First-principles data

HSE06 predicts that Ag2Se (I41/amd) has a volume per atom of 23.1 Å3/atom. Experimentally, Ag2Se (P212121) has a volume of 19.86 Å³/atom (290 K, diffraction).
r²SCAN+rVV10 predicts that RbNbBr3Cl3 (R3) has a volume per atom of 29.4 Å3/atom.
r²SCAN+rVV10 gives K3Nb3O6(BO3)2 (P-62m) a volume per atom of 13.1 Å3/atom. Measurements on K3Nb3O6(BO3)2 (P-62m) find a volume of 13.29 Å³/atom (diffraction).
vdW-DF3-opt2 predicts that CdBe3Te4 (I-42m) has a volume per atom of 25.1 Å3/atom.
r²SCAN predicts that AuGa4 (I4/mmm) has a volume per atom of 19.2 Å3/atom.
r²SCAN+rVV10 predicts that LiBaAuS2 (P3m1) has a volume per atom of 22.7 Å3/atom.
r²SCAN predicts that Li4Ba2AlP (Pmm2) has a volume per atom of 25.6 Å3/atom.
r²SCAN gives Fe3Sn (Pm-3m) a volume per atom of 14.0 Å3/atom. Experimentally, Fe3Sn (P63/mmc) has a volume of 13.98 Å³/atom (diffraction).
r²SCAN gives KIn2Sn2 (I4/mmm) a volume per atom of 31.3 Å3/atom.
r²SCAN gives HoTl4In5 (Cmmm) a volume per atom of 27.5 Å3/atom.
r²SCAN+rVV10 gives Cs2AuCl (P4/mmm) a volume per atom of 35.5 Å3/atom.
r²SCAN+U gives Li5Cu3Co2O10 (C2/m) a volume per atom of 8.8 Å3/atom.
r²SCAN predicts that Cr2S3 (R-3c) has a volume per atom of 17.1 Å3/atom.
r²SCAN predicts that K3PdC2 (P-31m) has a volume per atom of 30.4 Å3/atom.
r²SCAN predicts that CeNi4Ga (Cmmm) has a volume per atom of 14.0 Å3/atom.
r²SCAN gives PtSbS (P213) a volume per atom of 20.3 Å3/atom.
r²SCAN predicts that Nb4CoGe3 (I4/mcm) has a volume per atom of 15.7 Å3/atom.
r²SCAN predicts that NaBiF6 (R-3) has a volume per atom of 15.6 Å3/atom. Experiment gives it a volume of 16.36 Å³/atom (diffraction).
r²SCAN+rVV10 predicts that Na3NbSe4 (C2) has a volume per atom of 24.2 Å3/atom.
r²SCAN gives Li2CuSn (F-43m) a volume per atom of 15.3 Å3/atom. In the lab, it shows a volume of 15.49 Å³/atom (diffraction).
r²SCAN gives CaLa2SnO6 (P21/c) a volume per atom of 14.3 Å3/atom.
r²SCAN predicts that YCuGe (P63/mmc) has a volume per atom of 19.1 Å3/atom.
r²SCAN gives RbFeH3 (P63/mmc) a volume per atom of 14.4 Å3/atom.
r²SCAN+rVV10 predicts that Bi3GaSe6 (I41/amd) has a volume per atom of 29.5 Å3/atom.